Calculated properties

PBEsol predicts that Cu2CdHfSe2Te2 (Fmm2) (remark: without LO-TO splitting) has a highest-frequency Γ mode without LO–TO splitting of 229 1/cm. PBEsol gives HfMoCN (Pmn2$_1$) (remark: without LO-TO splitting) a highest-frequency Γ mode without LO–TO splitting of 659 1/cm. PBEsol predicts that Ba$_2$AlBiO$_6$ (Fm-3m) (remark: without LO-TO splitting) has a highest-frequency Γ mode without LO–TO splitting of 676 1/cm. PBEsol predicts that MgTiIrGa (F-43m) (remark: without LO-TO splitting) has a highest-frequency Γ mode without LO–TO splitting of 341 1/cm. r2SCAN gives AgAlS2 (P-4m2) (at 0.5 GPa) (remark: without LO-TO splitting) a highest-frequency Γ mode without LO–TO splitting of 472 1/cm. PBEsol predicts that Rb$_3$KI$_4$ (Cmmm) (remark: without LO-TO splitting) has a highest-frequency Γ mode without LO–TO splitting of 103 1/cm. MACE-MPA-0 (machine-learned potential) gives InGa$_4$AlSb$_6$ (P3m1) (-4.5% uniaxial strain along [11-20], other dimensions held) (remark: without LO-TO splitting) a highest-frequency Γ mode without LO–TO splitting of 299 1/cm. SevenNet-0 (machine-learned potential) predicts that SrIr$_2$O$_6$ (P-31m) (+5.4% shear strain between [11-20] and [1-100]) (remark: without LO-TO splitting) has a highest-frequency Γ mode without LO–TO splitting of 560 1/cm. PBEsol predicts that V$_2$NbFe (Fm-3m) (remark: without LO-TO splitting) has a highest-frequency Γ mode without LO–TO splitting of 274 1/cm. PBE0 gives Ca$_4$N$_2$HCl (R-3m) (remark: without LO-TO splitting) a highest-frequency Γ mode without LO–TO splitting of 830 1/cm. SevenNet-0 (machine-learned potential) predicts that SnSi3Ge6 (Cm) (+2.25% shear strain between [010] and [100]) (remark: without LO-TO splitting) has a highest-frequency Γ mode without LO–TO splitting of 337 1/cm. PBEsol predicts that SrRhSi$_3$ (I4mm) (remark: without LO-TO splitting) has a highest-frequency Γ mode without LO–TO splitting of 350 1/cm. r2SCAN+D3(BJ) predicts that PtPdSe$_4$ (C2/m) (+0.75% biaxial strain in the (100) plane) (remark: without LO-TO splitting) has a highest-frequency Γ mode without LO–TO splitting of 231 1/cm. HSE06 gives NbRu2Al (Fm-3m) (+1.6% uniaxial strain along [001]) (remark: without LO-TO splitting) a highest-frequency Γ mode without LO–TO splitting of 312 1/cm. PET-OMat-S (machine-learned potential) predicts that Rh$_2$B$_3$ (P6$_3$/mmc) (remark: without LO-TO splitting) has a highest-frequency Γ mode without LO–TO splitting of 631 1/cm. r2SCAN gives TaNb$_2$V$_2$Mo (Cmmm) (remark: without LO-TO splitting) a highest-frequency Γ mode without LO–TO splitting of 226 1/cm. HSE06 gives Li$_2$InGaS$_4$ (I-4) (remark: without LO-TO splitting) a highest-frequency Γ mode without LO–TO splitting of 378 1/cm. PET-OMat-S (machine-learned potential) predicts that Ta$_2$VMo$_3$ (P4/mmm) (remark: without LO-TO splitting) has a highest-frequency Γ mode without LO–TO splitting of 287 1/cm. PBEsol predicts that LiInS$_2$ (R3m) (remark: without LO-TO splitting) has a highest-frequency Γ mode without LO–TO splitting of 417 1/cm. In the lab, LiInS2 (Pna21) shows a highest zone-centre phonon of 400.4 cm⁻¹ (single crystal, polarized infrared reflectivity fit). PET-OMat-S (machine-learned potential) predicts that PdPt$_2$Sb$_2$ (R-3m) (remark: without LO-TO splitting) has a highest-frequency Γ mode without LO–TO splitting of 170 1/cm. HISS gives LuSi (Cmcm) (remark: without LO-TO splitting) a highest-frequency Γ mode without LO–TO splitting of 378 1/cm. r2SCAN predicts that Pb$_2$Sn$_2$HgTe$_5$ (Cm) (remark: without LO-TO splitting) has a highest-frequency Γ mode without LO–TO splitting of 170 1/cm. r2SCAN gives Ga$_2$Al$_2$As$_3$P (Fmm2) (remark: without LO-TO splitting) a highest-frequency Γ mode without LO–TO splitting of 416 1/cm. SevenNet-l3i5 (machine-learned potential) gives L12 NbIr$_3$ (+0.75% biaxial strain in the (001) plane) (remark: without LO-TO splitting) a highest-frequency Γ mode without LO–TO splitting of 176 1/cm. r2SCAN gives CrMo$_2$Ir$_6$Zn$_3$ (Cmmm) (remark: without LO-TO splitting) a highest-frequency Γ mode without LO–TO splitting of 262 1/cm. rVV10 predicts that 3R-TaS$_2$ (R3m) (+1% biaxial strain in the (0001) plane) (remark: without LO-TO splitting) has a highest-frequency Γ mode without LO–TO splitting of 382 1/cm. Measurements on unstrained TaS2 (2H, P63/mmc) find a highest zone-centre phonon of 400 cm⁻¹ (Raman spectroscopy). PBEsol gives YAsTe (P4/nmm) (at 1.5 GPa) (remark: without LO-TO splitting) a highest-frequency Γ mode without LO–TO splitting of 201 1/cm. r2SCAN gives CdZn$_2$Se$_3$ (P3m1) (remark: without LO-TO splitting) a highest-frequency Γ mode without LO–TO splitting of 239 1/cm. r2SCAN predicts that Al7N3Sb4 (R3) (on the lattice of Ga7N3Sb4) (remark: without LO-TO splitting) has a highest-frequency Γ mode without LO–TO splitting of 531 1/cm. PET-OMAD-S (machine-learned potential) gives Y2Pt3PdSi2 (P3m1) (remark: without LO-TO splitting) a highest-frequency Γ mode without LO–TO splitting of 289 1/cm. r2SCAN gives Rb$_2$AgAlCl$_6$ (Fm-3m) (remark: without LO-TO splitting) a highest-frequency Γ mode without LO–TO splitting of 326 1/cm. PBEsol gives Sc$_2$NbSiO$_7$ (Cm) (remark: without LO-TO splitting) a highest-frequency Γ mode without LO–TO splitting of 984 1/cm.